As measured, MnO2 (rutile, P42/mnm) has an ordered moment of 2.34 μB (for Mn, neutron scattering). α-MnO₂ was studied in HSE, where its largest atomic moment equals 2.58 μB, its magnetisation equals 0.00 T and its lead of parallel spins over the best other order equals -24 meV per magnetic atom. VRu2B in P21/c was studied in r²SCAN (remark: the magnetic order is undecided), where its largest atomic moment equals 0.24 μB, its magnetisation equals 0.00 T, its size of the spin polarisation at Fermi level equals 0.00 % and its lead of parallel spins over the best other order equals -3 meV per magnetic atom. Fe(OH)₃·H₂O in R3 was studied in r2SCAN+U+rVV10 (remark: the magnetic order is undecided), where its largest atomic moment equals 4.04 μB, its magnetisation equals 0.23 T and its lead of parallel spins over the best other order equals -82 meV per magnetic atom. Within r2SCAN+U, Nd2NiMnO6 in C2/m (remark: 4f moments left out) is found to have a largest atomic moment of 2.73 μB, a magnetisation of 0.51 T and a lead of parallel spins over the best other order of 27 meV per magnetic atom. Within GGA-PBEsol, Mn₂La₃N₆ in I4/mmm is found to have a largest atomic moment of 1.63 μB, a magnetisation of 0.00 T, a size of the spin polarisation at Fermi level of 0.00 % and a lead of parallel spins over the best other order of -15 meV per magnetic atom. Within r²SCAN, Ruddlesden–Popper Fe₂Sr₃O₅F₂ is found to have a largest atomic moment of 3.60 μB, a magnetisation of 0.00 T and a lead of parallel spins over the best other order of -390 meV per magnetic atom. Fe3PdAl4 in I4/mmm was studied in r²SCAN (remark: the magnetic order is undecided), where its largest atomic moment equals 2.32 μB, its magnetisation equals 0.27 T, its size of the spin polarisation at Fermi level equals 68 % and its lead of parallel spins over the best other order equals -143.3 meV per magnetic atom. Within r²SCAN, IrSrO₄ in Pbcm is found to have a largest atomic moment of 0.84 μB, a magnetisation of 0.00 T and a lead of parallel spins over the best other order of -9 meV per magnetic atom.